Formula	Symmetry	System	Theory	Remark	Calculated smallest direct gap [eV]	expt.
GaS	R3m	+3.6% uniaxial strain along [0001], other dimensions held	PBE0@PBE	-	3.394	unstrained GaS (P63/mmc): smallest direct gap 2.92 eV (modulated reflectance at room temperature)
B-Ta2O5	C2/c	+2.25% shear strain between [001] and [010]	r²SCAN	-	3.799	unstrained Ta2O5 (Amm2): band gap 4.0 eV (powder, diffuse reflectance)
Ru4Ge3Sn	R3	-	HSE	doubtful: the step to a band edge, which was taken from another method's bands, may not hold here	0.458	-
tetragonal AlScLa<sub>2</sub>O<sub>6</sub>	P4/mmm, No. 123	-	GGA-PBEsol	-	2.966	-